Simulation summary

Compound & Space group & System & Functional & Remark & Result & observed \\
\hline
CuGa2Te4 & I-42m & started as I-42m & HSE06 & - & DOS near E$_{F}$ (about ±0.2 eV) 0.394 states/eV per atom; energy difference ΔE with respect to the Fmm2 phase -0.97 meV atom⁻¹ & - \\
Ti$_{2}$GeN & #194 & - & LAK & - & DOS near E$_{F}$ (about ±0.2 eV) 0.484 states/eV per atom & - \\
TiNbSb & #129 & - & r2SCAN+rVV10 & - & DOS near E$_{F}$ (about ±0.2 eV) 0.499 states/eV per atom & - \\
La2Zn6SiGe & Amm2 & - & PBEsol & - & DOS near E$_{F}$ (about ±0.2 eV) 0.264 states/eV per atom & - \\
PbSnZnSe$_{3}$ & #107 & at 1 GPa & v2-sregTM & doubtful: the average over energy may be far from the value at the Fermi level itself, and can even change the other way & DOS near E$_{F}$ (about ±0.2 eV) 0.111 states/eV per atom & - \\
PdCoNiAuIn$_{6}$ & #6 & - & PBEsol & - & DOS near E$_{F}$ (about ±0.2 eV) 0.355 states/eV per atom & - \\
YIrP & #187 & - & r2SCAN & - & DOS near E$_{F}$ (about ±0.2 eV) 0.599 states/eV per atom; avg. Fermi velocity v$_{F}$ 5.198 10⁵ m/s; G$_{H}$ 53.00 GPa; polycrystalline Young's modulus (Hill) 141.9 GPa; C$_{11}$ 276.4 GPa; C$_{12}$ 170.7 GPa & - \\
Nb2Co3Al & P4/mmm & +3% biaxial strain in the (110) plane & LDA & - & DOS near E$_{F}$ (about ±0.2 eV) 0.910 states/eV per atom & - \\
neodymium cuprate & #139 & - & PBEsol+SOC & - & DOS near E$_{F}$ (about ±0.2 eV) 1.405 states/eV per atom; highest spin moment of any atom 2.669 μB; magnitude of the largest atomic orbital magnetic moment 2.166 μB & ordered moment 1.3 μB (for Nd, 0.4 K, neutron diffraction) \\
Sc$_{2}$Ru$_{4}$GaTl & #123 & - & AM05 & - & DOS near E$_{F}$ (about ±0.2 eV) 1.227 states/eV per atom & - \\
YCuO3 & R-3c & +0.8% biaxial strain in the (0001) plane & r2SCAN & - & DOS near E$_{F}$ (about ±0.2 eV) 0.233 states/eV per atom; strain-induced change in total energy 1.511 meV atom⁻¹; mean biaxial stress (tension positive) 2.799 GPa & - \\
Zr$_{8}$W & #139 & +1% biaxial strain in the (001) plane & HSE06 & - & DOS near E$_{F}$ (about ±0.2 eV) 1.257 states/eV per atom & - \\
Nb$_{5}$Mo$_{3}$ & #123 & -1.6% uniaxial strain along [001] & SOGGA & - & DOS near E$_{F}$ (about ±0.2 eV) 0.771 states/eV per atom; strain-induced change in total energy 4.321 meV atom⁻¹; σ$_{uniaxial}$ (tensile > 0) -5.027 GPa & - \\
BaNbS$_{3}$ & #221 & +1.5% biaxial strain in the (001) plane, other dimensions held & MS-PBEl & - & DOS near E$_{F}$ (about ±0.2 eV) 0.297 states/eV per atom; strain-induced change in total energy 5.622 meV atom⁻¹; mean biaxial stress (tension positive) 2.684 GPa & - \\
ScV$_{2}$ & #191 & +1% biaxial strain in the (0001) plane & rSCAN & - & DOS near E$_{F}$ (about ±0.2 eV) 0.813 states/eV per atom; avg. Fermi velocity v$_{F}$ 3.199 10⁵ m/s; strain-induced change in total energy 2.688 meV atom⁻¹; mean biaxial stress (tension positive) 2.676 GPa & - \\
Ni5CuGe2 & R-3m & - & PBEsol & - & DOS near E$_{F}$ (about ±0.2 eV) 0.626 states/eV per atom & - \\
CaSrZn$_{2}$Sn$_{2}$ & #164 & - & PBEsol & - & DOS near E$_{F}$ (about ±0.2 eV) 0.205 states/eV per atom & - \\
SnCd$_{3}$SSe$_{3}$ & #107 & on the lattice of SnGe3SSe3 & r2SCAN & - & DOS near E$_{F}$ (about ±0.2 eV) 0.130 states/eV per atom & - \\
CeZnCd & #189 & - & PBEsol+SOC & - & DOS near E$_{F}$ (about ±0.2 eV) 3.064 states/eV per atom; highest spin moment of any atom 0.416 μB; magnitude of the largest atomic orbital magnetic moment 0.464 μB & - \\
MoSi2-type Ti$_{2}$Pd & #139 & - & LDA (VWN) & - & DOS near E$_{F}$ (about ±0.2 eV) 0.658 states/eV per atom; avg. Fermi velocity v$_{F}$ 4.047 10⁵ m/s & - \\
Ti$_{2}$Ta$_{2}$Nb$_{2}$C$_{3}$ & #12 & - & PBEsol & - & DOS near E$_{F}$ (about ±0.2 eV) 0.482 states/eV per atom & - \\
YCoGe & P63/mmc & on the lattice of UCoGe & r2SCAN & - & DOS near E$_{F}$ (about ±0.2 eV) 0.465 states/eV per atom; spin polarization near the Fermi level -19.83 %; highest spin moment of any atom 0.927 μB & - \\
ordered Al$_{0.5}$Ga$_{0.5}$ & #63 & on the lattice of AlSb & HSE06 & doubtful & DOS near E$_{F}$ (about ±0.2 eV) 0.550 states/eV per atom; avg. Fermi velocity v$_{F}$ 9.680 10⁵ m/s & - \\
SrAuSn2 & Cmcm & - & r2SCAN & - & DOS near E$_{F}$ (about ±0.2 eV) 0.313 states/eV per atom & - \\
MgVN$_{2}$ & #194 & - & LDA & - & DOS near E$_{F}$ (about ±0.2 eV) 0.602 states/eV per atom; spin polarization near the Fermi level -11.23 %; highest spin moment of any atom 0.298 μB & - \\
NaCl-type indium phosphide & - & - & HSE06 & - & DOS near E$_{F}$ (about ±0.2 eV) 0.444 states/eV per atom; avg. Fermi velocity v$_{F}$ 7.715 10⁵ m/s; G$_{H}$ 45.29 GPa; polycrystalline Young's modulus (Hill) 115.8 GPa; C$_{11}$ 164.9 GPa; C$_{12}$ 47.89 GPa & InP (zincblende, F-43m): shear modulus 36.5 GPa (isotropic polycrystal average), Young's modulus 93.8 GPa (isotropic polycrystal average) \\
Co$_{3}$Cu$_{7}$ & #12 & - & WC & - & DOS near E$_{F}$ (about ±0.2 eV) 0.975 states/eV per atom; spin polarization near the Fermi level -66.64 %; highest spin moment of any atom 1.554 μB & - \\
GeSiC & #164 & -2.4% biaxial strain in the (0001) plane & GFN1-xTB (tight binding) & - & DOS near E$_{F}$ (about ±0.2 eV) 0.230 states/eV per atom; strain-induced change in total energy 22.48 meV atom⁻¹; mean biaxial stress (tension positive) -7.631 GPa & - \\
Co2Al3 & P-3m1 & - & PBEsol+SOC & - & DOS near E$_{F}$ (about ±0.2 eV) 0.788 states/eV per atom & - \\
ScPd$_{2}$Pb & #225 & - & HSE06 & - & DOS near E$_{F}$ (about ±0.2 eV) 0.354 states/eV per atom; avg. Fermi velocity v$_{F}$ 7.310 10⁵ m/s & - \\
NiAg$_{6}$ & #166 & - & PBEsol & - & DOS near E$_{F}$ (about ±0.2 eV) 0.382 states/eV per atom & - \\
antiperovskite Sc$_{3}$InN & #221 & +2.4% biaxial strain in the (111) plane & PBEsol & - & DOS near E$_{F}$ (about ±0.2 eV) 0.489 states/eV per atom; strain-induced change in total energy 15.04 meV atom⁻¹; mean biaxial stress (tension positive) 5.717 GPa & - \\